Simulation summary

## Au2HfS2Se (space group C2/m)
PBEsol results
cell volume per atom: 24.5 Å³/atom

## In2Ga2AsSb3 (space group R-3m), under uniaxial strain of -0.75% in the [0001] direction
PET-OMAD-S (machine-learned potential) results
cell volume per atom: 24.0 Å³/atom

## Ba2SrFeSe6 (space group I4/m)
r2SCAN results
cell volume per atom: 29.4 Å³/atom

## Hf4TaN4 (space group I4/m)
HSE06 results
cell volume per atom: 12.5 Å³/atom

## Sr3MnFeO7 (space group I4mm)
SevenNet-l3i5 (machine-learned potential) results
cell volume per atom: 12.9 Å³/atom

## Bi2MoO6 (space group Aea2)
PET-OMat-S (machine-learned potential) results
cell volume per atom: 14.6 Å³/atom
expt.: Bi2MoO6 (Pca21): volume = 13.62 Å³/atom (diffraction)

## Ba2SrCoSe6 (space group Fm-3m)
PBEsol results
cell volume per atom: 27.2 Å³/atom

## C14H14Cl2N2O4Pt (space group C2/c), at 3 GPa
HSE06+D3 results
cell volume per atom: 9.4 Å³/atom
expt.: C14H14Cl2N2O4Pt (C2/c) at ambient pressure: volume = 10.99 Å³/atom (150 K, diffraction)

## CsAgO (space group I4/mmm)
HSE06 results
cell volume per atom: 27.8 Å³/atom
expt.: volume = 26.96 Å³/atom (diffraction)

## Cu2HgSnTe4 (space group Fmm2)
r2SCAN results
cell volume per atom: 30.3 Å³/atom

## wurtzite BeSe (space group P63mc)
CHGNet 0.3.0 (machine-learned potential) results
cell volume per atom: 17.3 Å³/atom

## Cs2MgCdP2 (space group P-4m2)
r2SCAN results
cell volume per atom: 29.6 Å³/atom

## SiGe2 (space group C2221)
r2SCAN results
cell volume per atom: 19.9 Å³/atom

## ordered Hf0.75Zr0.25O2 (space group P-4m2), biaxially strained by -1% in the (110) plane
MACE-MPA-0 (machine-learned potential) results
cell volume per atom: 11.2 Å³/atom

## PtZn2Cu4 (space group R3m)
r2SCAN results
cell volume per atom: 12.9 Å³/atom

## Pb2ZnSnS4 (space group R-3m)
r2SCAN results
cell volume per atom: 23.3 Å³/atom

## SrAs4O6Br2 (space group I4/mmm)
r²SCAN+D3(BJ) results
cell volume per atom: 15.5 Å³/atom

## Ca3BiClBr2 (space group P4/mmm)
r2SCAN results
cell volume per atom: 32.5 Å³/atom

## Ca2MgHg4Ga3 (space group P-4m2)
PET-OMat-S (machine-learned potential) results
cell volume per atom: 24.0 Å³/atom

## Rb2CuAgHfTe4 (space group C222), under 3 GPa pressure
PBEsol results
cell volume per atom: 28.9 Å³/atom

## α-PbO2-type GeO2 (space group Pbcn), biaxially strained by -2% in the (010) plane
rigid-ion Morse (force field) results
cell volume per atom: 9.1 Å³/atom
expt.: unstrained GeO2 (P42/mnm): volume = 9.20 Å³/atom (diffraction)

## Nb3Sb2 (space group R-3m)
r2SCAN results
cell volume per atom: 21.4 Å³/atom

## Cu2CdSiS2Se2 (space group C2)
PBEsol+D3 results
cell volume per atom: 19.8 Å³/atom

## NiCu4Al2 (space group R-3m)
HSEsol results
cell volume per atom: 12.2 Å³/atom